crystal, space group, case, functional, remark, result, experimental value
La2FeGaO6, "P4/mmm, #123", -, PBEsol, -, average volume per atom 11.3 Å³/atom, -
Hg2SSe, "P4/mmm, #123", -, rVV10, without LO-TO splitting, highest phonon wavenumber at q = 0 (without LO–TO splitting) 189 cm⁻¹, -
cubic perovskite NdNiO3, -, under an applied pressure of 3 GPa, rSCAN, -, magnetic moment per atom 0.78 Bohr magnetons per atom, -
SbAlSe2Te, "R3m, #160", -, PBE+D3(BJ), -, average volume per atom 25.3 Å³/atom, -
HfCo3C2, "P6/mmm, #191", -, MACE-MPA-0 (machine-learned potential), -, shear modulus (VRH average) 168.6 GPa; aggregate Young's modulus Y (VRH) 429.4 GPa; elastic stiffness constant C11 540.6 GPa; elastic stiffness constant C12 257.9 GPa; elastic stiffness constant C13 199.4 GPa; elastic stiffness constant C33 469.9 GPa, -
Al4HfTiO10, "Amm2, #38", +2.4% equibiaxial strain in (001), LAK, -, theoretical E_g 3.67 eV, -
zinc-blende CdS, F-43m, +3% biaxial strain in the (111) plane, PBE, -, theoretical smallest direct gap 0.812 eV, "unstrained CdS (sphalerite, F-43m): band gap = 2.42 eV (298 K)"
HfZrSi2O8, "I-4m2, #119", -, HSE06@PBE, -, theoretical E_g 6.96 eV, -
LiNaO, "I4/mmm, #139", -, PBE, -, lowest zone-center optical phonon frequency (negative if imaginary) -121.1 cm⁻¹, -
LuCoMnO4, "R3m, #160", -4.5% equibiaxial strain in (0001), PET-OMat-S (machine-learned potential), -, strain energy per atom 43.69 meV/atom; mean in-plane stress σ_∥ (positive = tensile) -13.34 GPa, -
GaInZr2N4, Cmmm, -, PBEsol, -, E_f -0.83 eV per atom, -
InAlSb2, "P3m1, #156", -1% equibiaxial strain in (0001), PBEsol, -, average volume per atom 31.1 Å³/atom, -
B2 IrAl, Pm-3m, at 4 GPa, r2SCAN, -, lattice parameter a 2.979 Å; theoretical density 13.77 g/cc; mean nearest-neighbour distance 2.580 Å; shortest Ir nearest-neighbour distance 2.580 Å; maximum distance from Ir to its first-shell neighbors 2.580 Å; volume change -1.518 %, IrAl (Pm-3m) at ambient pressure: a = 2.983 Å (powder); IrAl (Pm-3m) at ambient pressure: density = 13.709 g/cm³ (X-ray)
CoCuAl2, "P4/mmm, #123", uniaxially strained by -0.75% along [100], AM05, -, theoretical E_g 0.00 eV, -
paraelectric LiTaO3, -, -, WC, -, E_f -2.92 eV per atom, "LiTaO3 (rhombohedral, R3c): formation enthalpy = -1416 kJ/mol (powder, 298 K, oxide melt solution calorimetry with thermochemical cycle)"
MoPt2, "Immm, #71", -, PBEsol, -, D(E) averaged from about 0.2 eV below to about 0.2 eV above E_F 0.598 states/eV per atom; mean Fermi velocity ⟨v_F⟩ 5.390 10⁵ m/s, -
GeSe, -, "two-dimensional crystal, +0.5% in-plane biaxial strain", LDA, -, theoretical smallest direct gap 2.459 eV, -
Rb12IClBr10, C2/m, -, AM05, -, electron effective mass m* 0.34 mₑ, -
ZrGeSi2O8, "C2/m, #12", under an applied pressure of 8 GPa, rigid-ion Morse (force field), -, average volume per atom 9.4 Å³/atom, -
ε-Ag3Sn, "Pmmn, #59", "+1.6% [001] uniaxial strain, lateral dimensions fixed", PBE, -, D(E) averaged from about 0.2 eV below to about 0.2 eV above E_F 0.300 states/eV per atom; strain energy per atom 1.535 meV/atom; stress along the uniaxial loading direction (positive for tension) 1.369 GPa, -
TaNb3N4, "P-6m2, #187", -0.75% equibiaxial strain in (0001), PET-OMAD-S (machine-learned potential), -, average volume per atom 10.5 Å³/atom, -
La3Ru8B6, "Fmmm, #69", shear strain of +5.4% between the [100] and [001] directions, PBE, -, theoretical E_g 0.00 eV, "unstrained La3Ru8B6 (Fmmm): band gap = 0 eV (a metal, no gap)"
CdZn3S3Se, "P3m1, #156", -, GLLB-SC, -, electron effective mass m* 0.17 mₑ, -
MgZnO2, "P4mm, #99", -, r2SCAN, -, E_f -2.30 eV per atom, -
TiAs, Fm-3m, -, r2SCAN, -, D(E) averaged from about 0.2 eV below to about 0.2 eV above E_F 0.765 states/eV per atom; mean Fermi velocity ⟨v_F⟩ 4.513 10⁵ m/s, -
SnSi2CGe2, "Imm2, #44", -, PBE, -, theoretical E_g 0.00 eV, -
InGaS2, -, two-dimensional crystal, PBE+D3(BJ), doubtful, electron affinity (EA) 4.41 eV, -
In4Al2As5Sb, P1, -, HSE06, -, theoretical E_g 0.52 eV, -
LaIn3, "Pm-3m, #221", -, r2SCAN, doubtful, mean Fermi velocity ⟨v_F⟩ 6.187 10⁵ m/s, -
YSc2AlN4, "I4/mmm, #139", -, r2SCAN+SOC, -, hole effective mass (harmonic mean over directions) 0.442 mₑ, -
Mo5B6, "Cmmm, #65", -, PBEsol, -, bulk elastic modulus 328 GPa, -
MgSnN2, P3m1, -, PBEsol, without LO-TO splitting, highest phonon wavenumber at q = 0 (without LO–TO splitting) 662 cm⁻¹, -